Calculated properties

Crystal, Symmetry, experiment, Method, Remark, Result
Fe8P, "R-3, rhombohedral", -, GGA-PBE, -, largest atomic moment 2.24 μB; magnetisation 2.02 T; size of the spin polarisation at Fermi level 3 %; lead of parallel spins over the best other order 118 meV per magnetic atom
NaFe2O3F, Cm, -, r²SCAN, -, largest atomic moment 3.75 μB; magnetisation 0.00 T; lead of parallel spins over the best other order -212 meV per magnetic atom
Mn2Fe8Co7B2, "Cmmm, orthorhombic", -, GGA-PBE, -, largest atomic moment 2.81 μB; magnetisation 2.10 T; size of the spin polarisation at Fermi level 41 %; lead of parallel spins over the best other order 71 meV per magnetic atom
ScCrC2, "P63/mmc, hexagonal", -, r²SCAN, -, largest atomic moment 1.20 μB; magnetisation 0.00 T; size of the spin polarisation at Fermi level 0.0 %; lead of parallel spins over the best other order -70 meV per magnetic atom
MnPdHg8, "Pm, monoclinic", -, r²SCAN, -, largest atomic moment 4.17 μB; magnetisation 0.00 T; size of the spin polarisation at Fermi level 0.0 %; lead of parallel spins over the best other order -52 meV per magnetic atom
MnNiAs, "Pnma, orthorhombic", -, GGA-PBE, -, largest atomic moment 3.20 μB; magnetisation 0.00 T; size of the spin polarisation at Fermi level 0.0 %; lead of parallel spins over the best other order -44 meV per magnetic atom
CrNbVO6, P42nm, -, PBE+U, -, largest atomic moment 2.43 μB; magnetisation 0.48 T; lead of parallel spins over the best other order 13 meV per magnetic atom
ZnNiGe2O6, "C2/c, monoclinic", -, r2SCAN+U, -, largest atomic moment 1.71 μB; magnetisation 0.00 T; lead of parallel spins over the best other order -2 meV per magnetic atom
Cs6V2Cl5F7, "P4/mmm, tetragonal", -, r2SCAN+U, the magnetic order is undecided, largest atomic moment 1.50 μB; magnetisation 0.09 T
FeCo9Ge20, "R-3m, rhombohedral", -, r²SCAN, -, largest atomic moment 2.18 μB; magnetisation 0.00 T; size of the spin polarisation at Fermi level 0.0 %; lead of parallel spins over the best other order -23 meV per magnetic atom
Na6Ni3O10, C2/m, -, r²SCAN, -, largest atomic moment 0.51 μB; magnetisation 0.11 T; size of the spin polarisation at Fermi level 100 %; lead of parallel spins over the best other order 8 meV per magnetic atom
Tm3AuN, "Pm-3m, cubic", -, r²SCAN, 4f moments left out, largest atomic moment 0.10 μB; magnetisation 0.11 T; size of the spin polarisation at Fermi level 51 %
Ta2MnSi6, "C222, orthorhombic", -, GGA-PBE, -, largest atomic moment 0.98 μB; magnetisation 0.08 T; size of the spin polarisation at Fermi level 60 %; lead of parallel spins over the best other order 22 meV per magnetic atom
La2Mn2O3Se2, "I4/mmm, tetragonal", "ordered moment 4.5 μB (tetragonal layered, for Mn, neutron powder diffraction)", r2SCAN+rVV10, -, largest atomic moment 3.90 μB; magnetisation 0.00 T; lead of parallel spins over the best other order -179 meV per magnetic atom
UPtGe, "Imm2, orthorhombic", -, r²SCAN, -, largest atomic moment 2.34 μB; magnetisation 0.00 T; size of the spin polarisation at Fermi level 0.0 %; lead of parallel spins over the best other order -61 meV per magnetic atom
AgTiF6, "P-1, triclinic", -, r²SCAN, -, largest atomic moment 0.61 μB; magnetisation 0.00 T; lead of parallel spins over the best other order -5 meV per magnetic atom
pyrochlore Bi2Ru2O7, -, -, r²SCAN, -, largest atomic moment 0.97 μB; magnetisation 0.00 T; size of the spin polarisation at Fermi level 0.0 %; lead of parallel spins over the best other order -79 meV per magnetic atom
GdAgGe, "P-62m, hexagonal", -, r2SCAN+rVV10, the magnetic order is undecided, largest atomic moment 7.11 μB; magnetisation 0.44 T; size of the spin polarisation at Fermi level 11 %; lead of parallel spins over the best other order -9 meV per magnetic atom
Sr3Fe2SiO8, Pmc21, -, r2SCAN+U, -, largest atomic moment 3.77 μB; magnetisation 0.00 T; lead of parallel spins over the best other order -308 meV per magnetic atom
Ba3FeRuO7, "I4mm, tetragonal", -, r²SCAN, -, largest atomic moment 3.68 μB; magnetisation 0.00 T; size of the spin polarisation at Fermi level 0.0 %; lead of parallel spins over the best other order -11 meV per magnetic atom
YMgB, "P-3m1, trigonal", -, r²SCAN, -, largest atomic moment 0.12 μB; magnetisation 0.08 T; size of the spin polarisation at Fermi level 0.0 %; lead of parallel spins over the best other order 5 meV per magnetic atom
MgTi2O4 spinel, "Fd-3m, cubic", -, r²SCAN, the magnetic order is undecided, largest atomic moment 0.65 μB; size of the spin polarisation at Fermi level 83 %
spinel HgCr2O4, -, "ordered moment 1.74 μB (for Cr, assuming a single magnetic phase, at a low temperature, by neutron diffraction, on a polycrystal)", GGA-PBE, -, largest atomic moment 2.40 μB; magnetisation 0.00 T; lead of parallel spins over the best other order -7 meV per magnetic atom
Ba2FePaO6, "Fm-3m, cubic", -, r2SCAN+U, -, largest atomic moment 4.03 μB; magnetisation 0.00 T; lead of parallel spins over the best other order -4 meV per magnetic atom